Experiment gives LiCN (orthorhombic, Pnma) at ambient pressure a density of 1.0755 g/cm³. PBEsol gives LiCN (#9) (at 0.5 GPa) a ρ of 1.324 g cm⁻³, a mean nearest-neighbour (NN) spacing of 1.488 angstrom and a mean bond length between the Li site and its 8 nearest neighbours of 2.499 angstrom.
In the lab, unstrained KSnAs (P63mc) shows a volume of 31.21 Å³/atom (diffraction). WC gives KSnAs (P63mc) (+2% biaxial strain in the (10-10) plane) a mean atomic volume of 31.8 Å³ per atom.
PBEsol predicts that VMn₂CoO₆ (#1) (in the CoMn₂NbO₆ lattice) has a total magnetic moment per atom of 0.20 μB per atom.
MS2 predicts that Al₃NiPt₂Hf₃ (#189) (under uniaxial strain of +0.8% in the [0001] direction) has an electronic density of states near the Fermi level (within about 0.2 eV) of 0.327 states/eV per atom.